First-principles data

Q: What does r2SCAN give for cubic Al2Mo (Fm-3m, #225)?
A: The volume per atom is 19 A^3/atom.

Task: estimate the PBEsol result for orthorhombic ClIn (Cmcm, #63) (-2.4% axial strain in the [010] direction) (remark: doubtful).
Answer: mean clamped-ion dielectric constant 7.572 and mean long-wavelength refractive index 2.752

Task: estimate the PBE+U result for Ba2CaV2O8 (R-3m).
Answer: volume per atom 16 A^3/atom

Q: What does PET-OMat-S (machine-learned potential) give for In4NPSb2 (R3m)?
A: The formation energy from the elements is 0.1 eV per atom.

Q: What does LDA give for hexagonal AlB2N3 (P63/mcm, #193) (remark: without LO-TO splitting)?
A: The highest-frequency Γ mode without LO–TO splitting is 1244 cm^-1.

Q: What does PBE give for orthorhombic CuLiS3Zr (Cmcm, #63) ((001) plane strained biaxially by +1.5%)?
A: The volume per atom is 19 A^3/atom.

Q: What does PBE give for cubic CaO6V2 (Fm-3m, #225)?
A: The formation energy from the elements is -2.3 eV per atom.
In experiments on CaO6V2 (C2/m), the formation enthalpy is -2329 kJ/mol (298 K, Kubaschewski's thermochemical tables).

Task: estimate the PBE result for Mn3Sn (P63/mmc).
Answer: magnetic moment 1.3 μ_B/atom